1. tetragonal TaCsAs$_{2}$ (space group I$\bar{4}$2d, No. 122): DFT-PBEsol (remark: without LO-TO splitting) top zone-centre optical mode 315 1/cm
2. tetragonal Nb$_{2}$YGe$_{2}$ (space group I4/mmm, No. 139): DFT-r2SCAN lowest zone-center optical phonon frequency (negative if imaginary) 137.1 1/cm, phonon-induced electrical resistivity parallel to the basal plane at room temperature 10.14 μΩ-cm, phonon contribution to the c-axis resistivity at room temperature 39.10 μΩ-cm, electron-phonon mass enhancement parameter λ 0.195, conduction-electron mean free path at room temperature 16.01 nm
3. orthorhombic NiO (space group Cmcm, No. 63): DFT-HSE06 volume per atom 9.2 Å³ per atom; vs measured: NiO (Fm-3m): volume = 9.11 Å³/atom (diffraction)
4. rhombohedral HfPbO$_{3}$ (space group R3m, No. 160): r²SCAN+rVV10 volume per atom 14.1 Å³ per atom; vs measured: HfPbO3 (Pbam): volume = 14.10 Å³/atom (100 K, diffraction)
5. HfSnSe4 (space group C2/m): r²SCAN+rVV10 DOS within ~0.2 eV of E$_{F}$ 0.166 states/eV per atom
6. rhombohedral In$_{2}$Sc$_{2}$BN$_{5}$ (space group R3m, No. 160): DFT-HSE06 ρ 6.281 g/cm^3, mean NN distance 2.165 angstrom, cell length a 3.126 angstrom, lattice parameter c 37.53 angstrom, mean distance d$_{avg}$ of the 6 nearest atoms from the B site 2.032 angstrom
7. rhombohedral Zn$_{5}$S$_{4}$Te (space group R3m, No. 160), at 4.5 GPa: WC volume per atom 20.1 Å³ per atom
8. orthorhombic HgCd$_{4}$S$_{4}$Te (space group Imm2, No. 44): PET-OMat-S (machine-learned potential) volume per atom 28.2 Å³ per atom
9. orthorhombic Au$_{4}$Ca$_{4}$As$_{3}$P (space group Fmm2, No. 42): AM05 enthalpy of formation -0.84 eV/atom
10. monoclinic ZnHg$_{2}$Cd$_{2}$Te$_{5}$ (space group Cm, No. 8): vdW-DF2 enthalpy of formation -0.27 eV/atom
11. delta-Al$_{3}$Pd$_{2}$, +1% biaxial strain in the (11-20) plane: DFT-r2SCAN volume per atom 16.1 Å³ per atom
12. trigonal MoNbSi$_{4}$C$_{6}$ (space group P3m1, No. 156): LAK DOS within ~0.4 eV of E$_{F}$ 0.265 states/eV per atom, electron spin polarization in an energy window around E$_{F}$ 2.32 %, largest atomic spin magnetic moment 0.528 μ_B
13. YAg5Sb (space group P4/mmm): optB88-vdW DOS within ~0.2 eV of E$_{F}$ 0.515 states/eV per atom
14. monoclinic Y$_{2}$C$_{3}$N$_{6}$ (space group C2/m, No. 12), +1.2% biaxial strain in the (001) plane: DFT-PBEsol lowest zone-center optical phonon frequency (negative if imaginary) 105.7 1/cm, direction-averaged optical dielectric constant 4.582, directionally averaged long-wavelength refractive index 2.141
15. hexagonal Cu$_{3}$N (space group P6$_{3}$22, No. 182): MACE-MPA-0 (machine-learned potential) volume per atom 11.1 Å³ per atom; vs measured: Cu3N (Pm-3m): volume = 13.87 Å³/atom (diffraction)
16. tetragonal Ta$_{2}$HfN (space group P4/nmm, No. 129): PET-OMat-S (machine-learned potential) bulk modulus B 205 GPa